Computed values

tetragonal Mn₂YSi₂ (I4/mmm) | PBEsol | a 3.844 Å | c-axis length 10.23 Å | density ρ 5.601 g/cm3 | average nearest-neighbor distance 2.464 Å | min. internuclear distance 2.334 Å; vs expt.: a = 3.939, c = 10.501 Å (80 K, neutron powder diffraction), density 5.18 g/cm³ (ThCr2Si2 type, powder, 293 K, from lattice constants, neutron diffraction)
neodymium tritelluride (Cmcm, No. 63), isolated sheet, 1 layer | HSE06+D3(BJ) | net magnetic moment μ 0.75 μB per atom
Mg$_3$Y$_3$Ir$_2$Zn (P31m, No. 157), V$_\text{Y}$ (q = 0), 27-atom cell, from the pure elements | r²SCAN+SOC (remark: doubtful: it includes the strain energy of another functional's geometry) | E$_f$ 1.87 eV
Y$_4$AgZn (P4/mmm, No. 123) | vdW-DF3-opt2 (remark: doubtful: it includes the strain energy of another functional's geometry) | formation energy from the elements -0.22 eV per atom
Fe$_2$CoPt (I-4m2, No. 119), Fe$_\text{Pt}$ (q = 0), 36-atom cell, from the pure elements | r2SCAN | E$_f$ 0.71 eV
Ca$_2$MgV$_2$O$_8$ (R-3m, No. 166) | r2SCAN | volume per atom 12.5 Å³ per atom
Ti2AlC MAX phase (P63/mmc), Cr substituting for Ti, 1 in 16 | r²SCAN+rVV10 | ΔE$_{sub}$ 1.57 eV
Zr5Pb3Te (P63/mcm), Hf substituting for Zr (8-fold site), 1 in 20 | r2SCAN | a 8.842 Å | c-axis length 6.183 Å | ⟨d⟩ from the doped site to its 8 NNs 3.123 Å | lattice volume change on a per-atom basis -0.154 %
LiMnCl$_3$ (R-3, No. 148) | SevenNet-0 (machine-learned potential) | G$_{VRH}$ 5.75 GPa | Hill Young's modulus E$_H$ 15.59 GPa | elastic stiffness coefficient c$_{11}$ 38.04 GPa | elastic stiffness coefficient c$_{12}$ 14.82 GPa | elastic stiffness coefficient c$_{13}$ 6.55 GPa | elastic stiffness coefficient c$_{33}$ 32.22 GPa
La2MoO6 (I41/acd), Pt substituting for Mo, 1 in 4 | r2SCAN | net spin magnetic moment per cell 2 Bohr magnetons | maximum local spin moment 0.569 Bohr magnetons
(100)-oriented BaCu$_2$GaS$_4$ surface (I-42m, No. 121), 6.3 Å film | r²SCAN+D3(BJ)-ATM+SOC (remark: doubtful: it includes the strain energy of another functional's geometry) | surface energy per unit area 0.45 J/m²
(100)-oriented Ge$_2$Te$_2$S surface (Cmc2$_1$, No. 36), 7.7 Å film | r2SCAN | N(E) within ~0.2 eV of E$_F$ 0.363 states/eV per atom
Ba3NiO4 (R-3c), Zn substituting for Ni, 1 in 4 | HSE06 | ΔE$_{sub}$ -0.30 eV
MgPt$_7$Ge$_2$Bi$_2$ (Fmmm, No. 69), Ga$_\text{Ge}$, 1 in 4 | optB88-vdW (remark: doubtful: it includes the strain energy of another functional's geometry) | ΔE$_{sub}$ 0.07 eV
ordered Mg$_{0.4}$Cd$_{0.6}$S$_{0.8}$Te$_{0.2}$ (I-4m2, No. 119), Ga$_\text{Cd}$ (next to 4 S), 1 in 15 | HSE06 | calculated largest eigenvalue gap in the neighborhood of the Fermi level 1.389 eV | calculated occupied-unoccupied gap 0.000 eV
HfRhGe (P31m), neutral Rh-on-Hf antisite, 27-atom cell | r2SCAN | mean outward displacement of first-shell atoms from the defect site -0.029 Å | maximum change in position of a host atom 0.270 Å
(010)-oriented CuNbO$_3$ surface (P-1, No. 2), 18.0 Å film | HISS | valence band maximum below the vacuum level 6.45 eV
α-trizinc divanadate, Ag$_\text{Zn}$ (site 2 of 2), 1 in 6 | HSE12 | calculated largest eigenvalue gap in the neighborhood of the Fermi level 2.477 eV | calculated occupied-unoccupied gap 2.477 eV | net spin magnetic moment per cell 1 Bohr magnetons | maximum local spin moment 0.573 Bohr magnetons; vs expt.: undoped Zn3V2O8 (Cmce): band gap 2.96 eV (powder, UV-vis absorption edge with integrating sphere)
(110)-oriented LuFeNO surface (P4/mmm, No. 123), 4.6 Å film | PBEsol | N(E) within ~0.2 eV of E$_F$ 0.505 states/eV per atom | degree of spin polarisation around E$_F$ -73.98 % | maximum local spin moment 3.359 Bohr magnetons
(11-20)-oriented ZrPtGe surface (P6$_3$mc, No. 186), 8.6 Å film | SevenNet-0 (machine-learned potential) | surface energy per unit area 1.22 J/m²
Cu$_2$CdGeSe$_2$Te$_2$ (Fmm2, No. 42), Ag$_\text{Cu}$, 12.5% Ag | r2SCAN | a 8.476 Å | length of lattice vector b 8.542 Å | c-axis length 11.59 Å | ⟨d⟩ from the doped site to its 4 NNs 2.679 Å | lattice volume change on a per-atom basis 1.566 %
Co$_3$Si (I4/mmm, No. 139) | r²SCAN-L | net magnetic moment μ 0.73 μB per atom
ordered Ga$_{0.75}$Al$_{0.25}$P$_{0.625}$As$_{0.375}$ (Pm, No. 6), V$_\text{Ga}$ (q = 0) (site 3 of 6), 32-atom cell, from the pure elements | PET-OMat-S+D3(BJ) (machine-learned potential) | E$_f$ 3.32 eV
FeNi5B4 (C2/m) | PBEsol | net magnetic moment μ 0.18 μB per atom
(100)-oriented SrPd$_2$Sb surface (Pnma, No. 62), 11.6 Å film | PBEsol | surface energy per unit area 1.06 J/m²
ZrTi$_3$CrC$_5$ (R3m, No. 160) | PBEsol | N(E) within ~0.4 eV of E$_F$ 0.364 states/eV per atom
NbSe2I2 (C2/m), sheet, 1 layer | PET-OMAD-S+D3(BJ) (machine-learned potential) | formation energy from the elements -0.64 eV per atom
HfNbNiGe$_2$ (C2/m, No. 12) | AM05 | N(E) within ~0.4 eV of E$_F$ 0.508 states/eV per atom
Sb$_6$S$_4$Te$_5$ (Cm, No. 8) | r²SCAN+D3(BJ) (remark: doubtful: the result may have an error that comes from the set-up or the analysis) | electron band mass 0.20 m_e
MoVS$_2$Se$_2$ (Pm, No. 6), S$_\text{Mo}$ (q = 0) (next to 4 S and 2 Se), 24-atom cell, from the pure elements | r²SCAN+D3(BJ) | E$_f$ 5.78 eV
(110)-oriented RuCo$_2$GeSi$_2$ surface (P4mm, No. 99), 4.1 Å film | HSE06 | N(E) within ~0.2 eV of E$_F$ 0.176 states/eV per atom | degree of spin polarisation around E$_F$ 7.77 % | maximum local spin moment 1.421 Bohr magnetons
VRuTe$_3$ (R-3, No. 148) | PBEsol | polycrystalline P-wave velocity 3.925 km s⁻¹ | polycrystalline transverse sound velocity 2.065 km s⁻¹ | Debye characteristic temperature from elastic data 243.9 K